First-principles data

orthorhombic RuB₂ / PBEsol / cell parameter a: 2.852 Å / unit-cell parameter b: 4.624 Å / c: 4.022 Å / D_calc: 7.681 g cm⁻³ / mean nearest-neighbor separation: 1.931 Å [lab value: a = 2.865, b = 4.645, c = 4.045 Å (diffraction, on the paper's own axes), density = 7.567 g/cm³ (X-ray)]
CaF2-type PtAl₂ / PBEsol / cell parameter a: 5.897 Å / D_calc: 8.067 g cm⁻³ / mean nearest-neighbor separation: 2.553 Å [lab value: a = 5.91 Å (fluorite, 298 K), density = 7.963 g/cm³ (X-ray)]
rocksalt LaP / PBEsol / cell parameter a: 5.976 Å / D_calc: 5.287 g cm⁻³ / mean nearest-neighbor separation: 2.988 Å / P–neighbour distance averaged over the 6 closest atoms: 2.988 Å [lab value: a = 6.01 Å (rock-salt), density = 5.157 g/cm³ (X-ray)]
MoCoNiCu (I4̄m2) / PBEsol / cell parameter a: 3.542 Å / c: 7.407 Å / D_calc: 9.901 g cm⁻³ / mean nearest-neighbor separation: 2.505 Å
Heusler TiCu₂In (Fm3̄m) / PBEsol / cell parameter a: 6.153 Å / D_calc: 8.264 g cm⁻³ / mean nearest-neighbor separation: 2.664 Å [lab value: a = 6.222 Å (diffraction)]
rutile SnO₂ (P4₂/mnm), -1.5% biaxial strain in the (001) plane / PBEsol / cell parameter a: 4.701 Å / c: 3.253 Å / D_calc: 6.961 g cm⁻³ / mean nearest-neighbor separation: 2.038 Å / smallest first-neighbour distance of tin: 2.038 Å / longest Sn bond length in the first coordination shell: 2.074 Å [lab value: unstrained SnO2 (cassiterite, P42/mnm): a = 4.718, c = 3.161 Å, density = 6.95 g/cm³ (single crystal)]
tetragonal SrC₂ (I4/mmm) / r2SCAN / cell parameter a: 4.104 Å / c: 6.812 Å / D_calc: 3.231 g cm⁻³ / mean nearest-neighbor separation: 1.763 Å / smallest first-neighbour distance of strontium: 2.779 Å / longest Sr bond length in the first coordination shell: 2.969 Å [lab value: a = 4.114, c = 6.766 Å (powder, diffraction), density = 3.2 g/cm³ (tetragonal)]
half-Heusler TiNiSn (F4̄3m), at 2.5 GPa / r2SCAN / cell parameter a: 5.873 Å / D_calc: 7.385 g cm⁻³ / mean nearest-neighbor separation: 2.543 Å / smallest first-neighbour distance of titanium: 2.543 Å / longest Ti bond length in the first coordination shell: 2.543 Å / volumetric change: -1.747 % [lab value: TiNiSn (AgAsMg type, F-43m) at ambient pressure: density = 7.14 g/cm³ (powder, X-ray density); TiNiSn (half-Heusler, F-43m) at ambient pressure: a = 5.931 Å (synchrotron powder XRD)]
CaF₂ (Fm3̄m), +1% biaxial strain in the (111) plane / PBEsol / cell parameter a: 5.446 Å / D_calc: 3.212 g cm⁻³ / mean nearest-neighbor separation: 2.336 Å / smallest first-neighbour distance of calcium: 2.336 Å / longest Ca bond length in the first coordination shell: 2.365 Å / lattice strain Δd/d0 of the (111) planes: -0.965 % [lab value: unstrained CaF2 (cubic, Fm-3m): a = 5.46 Å; unstrained CaF2 (fluorite, Fm-3m): density = 3.1 g/cm³ (specific gravity of mineral)]
ordered Si₀.₅Ge₀.₂₅Sn₀.₂₅ (Fmm2), -0.5% uniaxial strain along [010] / r2SCAN / cell parameter a: 4.053 Å / unit-cell parameter b: 9.658 Å / c: 10.35 Å / D_calc: 4.057 g cm⁻³ / mean nearest-neighbor separation: 2.446 Å / smallest first-neighbour distance of silicon: 2.386 Å
Ag, at 4.5 GPa / PBEsol / cell parameter a: 4.006 Å / D_calc: 11.14 g cm⁻³ / mean nearest-neighbor separation: 2.833 Å / smallest first-neighbour distance of silver: 2.833 Å / longest Ag bond length in the first coordination shell: 2.833 Å / volumetric change: -3.377 % [lab value: Ag (Fm-3m) at ambient pressure: density = 10.5 g/cm³ (bulk); Ag (cubic, Fm-3m) at ambient pressure: a = 4.08 Å (300 K)]
Cu, at 3 GPa / PBEsol / cell parameter a: 3.548 Å / D_calc: 9.454 g cm⁻³ / mean nearest-neighbor separation: 2.508 Å / smallest first-neighbour distance of copper: 2.508 Å / longest Cu bond length in the first coordination shell: 2.508 Å / volumetric change: -1.730 % [lab value: Cu (fcc, Fm-3m) at ambient pressure: a = 3.61 Å (298 K), density = 8.94 g/cm³]
Zr₃CN₂ (I4/mmm) / PBEsol / cell parameter a: 3.243 Å / c: 13.82 Å / D_calc: 7.168 g cm⁻³ / mean nearest-neighbor separation: 2.285 Å
HfZrTi₂N₄ (I4̄m2) / PBEsol / cell parameter a: 4.394 Å / c: 8.741 Å / D_calc: 8.292 g cm⁻³ / mean nearest-neighbor separation: 2.160 Å
α-Sc, at 1.5 GPa / PBEsol / cell parameter a: 3.252 Å / c: 5.039 Å / D_calc: 3.236 g cm⁻³ / mean nearest-neighbor separation: 3.142 Å / smallest first-neighbour distance of scandium: 3.142 Å / longest Sc bond length in the first coordination shell: 3.252 Å [lab value: Sc (hcp, P63/mmc) at ambient pressure: a = 3.31 Å; Sc (hex, P63/mmc) at ambient pressure: density = 2.99 g/cm³]
SnGe (F-43m) / r2SCAN / cell parameter a: 6.128 Å / D_calc: 5.523 g cm⁻³ / mean nearest-neighbor separation: 2.653 Å / smallest first-neighbour distance of tin: 2.653 Å / longest Sn bond length in the first coordination shell: 2.653 Å
MgO / PBEsol / cell parameter a: 4.210 Å / D_calc: 3.588 g cm⁻³ / mean nearest-neighbor separation: 2.105 Å [lab value: a = 4.2 Å (fcc), density = 3.58 g/cm³ (Irtran 5)]
antifluorite K₂Se (Fm3̄m) / PBEsol / cell parameter a: 7.584 Å / D_calc: 2.393 g cm⁻³ / mean nearest-neighbor separation: 3.284 Å / Se–neighbour distance averaged over the 8 closest atoms: 3.284 Å [lab value: a = 7.676 Å (antifluorite), density = 2.29 g/cm³ (cubic, 298 K)]
AlBN2 (P3m1) / PBEsol / cell parameter a: 2.850 Å / c: 4.664 Å / D_calc: 3.330 g cm⁻³ / mean nearest-neighbor separation: 1.641 Å / smallest first-neighbour distance of nitrogen: 1.518 Å / longest N bond length in the first coordination shell: 1.890 Å
Al₂BAs₃ (I4̄m2), -0.5% biaxial strain in the (110) plane / PBEsol / cell parameter a: 3.766 Å / c: 16.54 Å / D_calc: 4.099 g cm⁻³ / mean nearest-neighbor separation: 2.297 Å / smallest first-neighbour distance of boron: 2.191 Å / longest B bond length in the first coordination shell: 2.191 Å
KLiS (P4/nmm) / PBEsol / cell parameter a: 4.272 Å / c: 6.911 Å / D_calc: 2.057 g cm⁻³ / mean nearest-neighbor separation: 2.727 Å / S–neighbour distance averaged over the 4 closest atoms: 2.502 Å [lab value: a = 4.318, c = 6.962 Å (X-ray diffraction)]
chalcopyrite CuInTe₂ / PBEsol / cell parameter a: 6.182 Å / c: 12.39 Å / D_calc: 6.080 g cm⁻³ / mean nearest-neighbor separation: 2.620 Å [lab value: a = 6.17 Å (chalcopyrite, 300 K), density = 6.1 g/cm³ (chalcopyrite)]
WGeSi (I4mm) / r2SCAN / cell parameter a: 3.268 Å / c: 7.993 Å / D_calc: 11.07 g cm⁻³ / mean nearest-neighbor separation: 2.620 Å
rocksalt VC (Fm3̄m) / PBEsol / cell parameter a: 4.119 Å / D_calc: 5.982 g cm⁻³ / mean nearest-neighbor separation: 2.060 Å [lab value: a = 4.14 Å, density = 5.77 g/cm³ (face-centred cubic)]